Calculated properties

- lead zirconium tin oxide (Pb2ZrSnO6) (space group P4mm, no. 99): DFT (PBE) mean electron mass 0.42 electron masses
- Zn2SSe (space group I-42m, no. 121), point defect P(S) (site 2 of 2), with 25% phosphorus: DFT (PBE) theoretical widest gap near the Fermi level 1.586 eV, theoretical gap between filled and empty levels 0.000 eV
- stage-1 LiC6, at a (0001) biaxial strain of -3%: DFT (PBEsol) (remark: doubtful) lattice constant c 3.680 Å [lab value: unstrained LiC6 (P6/mmm): a = 4.32, c = 3.7 Å (in situ neutron powder diffraction)]
- delafossite InCuO2: MACE-MPA-0+D3(BJ) (machine-learned potential) volume 14.0 Å³ per atom [lab value: volume = 13.60 Å³/atom (diffraction)]
- Bi3SbTe6 (space group Cm), sheet, 2 layers: PBE+D3(BJ) (remark: doubtful) electron affinity 4.41 eV
- cinnabar (mercury sulfide) (space group P3221, no. 154), point defect Tl(Hg), 1 in every 12 substituted: r²SCAN+rVV10 theoretical widest gap near the Fermi level 0.373 eV, theoretical gap between filled and empty levels 0.000 eV [lab value: undoped HgS (hexagonal, P3121): band gap = 2.0 eV (300 K)]
- vanadium rhenium sulfide (VReS4), isolated sheet: MS2 electron affinity 4.61 eV
- In3NAsSb (space group P3m1), (11-20) surface, 4.2 Å film: DFT (PBE) ionization potential 5.12 eV